Simulation summary

Within EV93, a (11-20) slab of CdInAsS (R3m, no. 160) (t_film = 6.3 Å) is found to have a calculated minimum vertical band gap of 1.466 eV.

Within HSE06 hybrid DFT, Li2ZnSi (F-43m, no. 216) is found to have a calculated minimum vertical band gap of 1.699 eV.

A (100) slab of Cu2GeSSe2 (Cmc21, no. 36) (t_film = 5.8 Å) was studied in HSE06 hybrid DFT, where its calculated minimum vertical band gap equals 2.080 eV.

Within HISS, a (001) slab of Zn2SiF8 (C2/m, no. 12) (t_film = 8.5 Å) is found to have a calculated minimum vertical band gap of 8.457 eV.

A (11-20) slab of MgCd2Zn2Se5 (R3m, no. 160) (t_film = 6.2 Å) was studied in HSE03, where its calculated minimum vertical band gap equals 2.521 eV.

Within HSE06 hybrid DFT, a (001) slab of MgSi2O5 (Cmcm, no. 63) (t_film = 19.2 Å) is found to have a calculated minimum vertical band gap of 5.353 eV.

In experiments on bulk HfO2 (phase not stated), the smallest direct gap is 5.9 eV. Within HSE06 hybrid DFT, a (100) slab of HfO2 (C2/m, no. 12) (t_film = 7.7 Å) is found to have a calculated minimum vertical band gap of 5.539 eV.

Within HSE06+D3(BJ), a free-standing 2D crystal of Hf2ZrSnS8 (C2/m, no. 12) (1-layer slab) is found to have a calculated minimum vertical band gap of 2.167 eV and a harmonic mean of the directional hole effective masses of 0.384 m_e.

Within DFT-LDA, the (100) surface of LiZnPO4 (I-4) (11.8 Å film) is found to have a calculated minimum vertical band gap of 3.886 eV.

As measured, Cd0.25Zn0.75S (alloy, P63mc) has a band gap of 3.2 eV (film, optical absorption). The (010) surface of CdZn3S4 (Cm) (3.9 Å film) was studied in HSE06 hybrid DFT, where its calculated minimum vertical band gap equals 3.957 eV.

A (11-20) slab of RbLiPdF6 (P312, no. 149) (t_film = 7.9 Å) was studied in HSE06 hybrid DFT, where its calculated minimum vertical band gap equals 0.851 eV.

Within HSE03, the (111) surface of Cs2ThI6 (Fm-3m) (13.7 Å film) is found to have a calculated minimum vertical band gap of 3.926 eV.